Computed values

Within r²SCAN, tetragonal In4GeSb2Te (I-4, No. 82) is found to have a calculated lowest direct bandgap of 0.09 eV and a calculated SOC-corrected band gap of 0.00 eV.
tetragonal Hg3BeSe4 (I-42m, No. 121) was studied in HSE, where its calculated lowest direct bandgap equals 0.76 eV.
La2ZrO5 (C2/c) was studied in HSE, where its calculated lowest direct bandgap equals 4.85 eV.
Within HSE, skippenite (Bi2TeSe2) (R-3m) is found to have a calculated lowest direct bandgap of 1.19 eV and a calculated SOC-corrected band gap of 0.18 eV. As measured, Bi2TeSe2 (alloy, R-3m) has a band gap of 0.25 eV (ARPES at 10-80 K).
Within HSE, tetragonal CaCuF4 (I4/mcm, No. 140) is found to have a calculated lowest direct bandgap of 5.65 eV, a ρ of 3.91 g/cm3 and a decomposition energy ΔE_d (compound minus competing phases) of -12 meV/atom.
rhombohedral HgGa2Se2 (R-3m, No. 166) was studied in HSE, where its calculated lowest direct bandgap equals 1.72 eV.
orthorhombic YInO3 was studied in HSE, where its calculated lowest direct bandgap equals 4.28 eV.
Within HSE, monoclinic Au3SnP7 (P2_1/m, No. 11) is found to have a calculated lowest direct bandgap of 0.75 eV and a calculated SOC-corrected band gap of 0.46 eV.